ScInAlN3 (space group C2/m, no. 12) by WC → calculated band-gap energy 2.18 eV
YAuO3 (space group R32, no. 155), on the lattice of YInO3 by HSE06 → calculated band-gap energy 0.00 eV
cubic ZrO2 (space group Fm-3m) by PBEsol0 → calculated band-gap energy 5.66 eV; vs experiment: band gap = 5.8 eV (cubic fluorite, indirect)
SiO2 (space group P6222, no. 180) by HSE06@PBE → calculated band-gap energy 7.49 eV; vs experiment: SiO2 (amorphous, fused silica): band gap = 9.0 eV (298 K)
MnFe2Ni5 (space group C222), +3% biaxial strain in the (001) plane, other dimensions held by LDA → calculated band-gap energy 0.00 eV
GeAs2STe3 (space group Imm2, no. 44) by mBJ → calculated band-gap energy 0.00 eV
HgZn3Se2Te2 (space group P3m1, no. 156), -1.5% biaxial strain in the (0001) plane by HSE06+D3(BJ) → calculated band-gap energy 0.32 eV
CsPbBrCl2 (space group P4/mmm), -2% biaxial strain in the (100) plane by LDA → calculated band-gap energy 1.06 eV; vs experiment: unstrained CsPbBrCl2 (alloy, Pnma): band gap = 2.88 eV